| crystal | symmetry | case | functional | remark | result | experiment |
|---|---|---|---|---|---|---|
| rhombohedral GeSSeSn | No. 160 | neutral tin self-interstitial (Snᵢ), 28-atom cell, from the pure elements | DFT-PBEsol | doubtful: it relaxed to a cell whose proportions differ from the given one's by over 8% | formation energy E_f 2.19 eV | - |
| orthorhombic N₄Ti₃Zr | No. 65 | - | DFT-r2SCAN | - | average DOS within approximately ±0.4 eV of the Fermi level 0.412 states/eV per atom | - |
| B2 nickel monoaluminide(110) surface | No. 221 | 10.1 Å film | RPBE | - | E_vac − E_F 4.65 eV | work function 4.8 eV (single crystal, (110) face) |
| triclinic BiSb₃Se₂Te₄ | No. 1 | neutral vacant tellurium site (Va_{Te}) (site 1 of 4), 30-atom cell, from the pure elements | PET-OMat-S+D3(BJ) (machine-learned potential) | - | formation energy E_f 1.61 eV | - |
| delta-gallium monoselenide | No. 186 | 2D slab, 4 layers | r2SCAN+D3(BJ) | doubtful | m_e* 0.15 m₀ | - |
| Cs4PBr | R-3m | (11-20) surface, 15.6 Å film | PET-OMat-S (machine-learned potential) | - | E_surf 0.09 J/m^2 | - |
| rhombohedral Al₁₀CoMo | No. 148 | - | rSCAN | - | average DOS within approximately ±0.4 eV of the Fermi level 0.454 states/eV per atom | - |
| rhombohedral Cu₅Zn₂(11-20) surface | No. 166 | 3.9 Å film | DFT-PBEsol | doubtful: it includes the strain energy of another functional's geometry | E_surf 2.11 J/m^2 | - |
| hexagonal GaPbY(10-10) surface | No. 189 | 13.3 Å film | DFT-PBEsol | - | E_surf 0.86 J/m^2 | - |
| cubic indium zinc sulfide | No. 227 | - | revPBE | - | m_e* 0.11 m₀ | - |
| tetragonal Al₄CuPt | No. 123 | cadmium replacing copper (Cd_{Cu}), 1 in 4 | SCAN | doubtful: it includes the strain energy of another functional's geometry | substitutional energy 1.13 eV | - |
| triclinic manganese disulphide (MnS₂) | No. 2 | 2D slab, 1 layer | PBE+D3(BJ) | doubtful | m_e* 5.42 m₀ | - |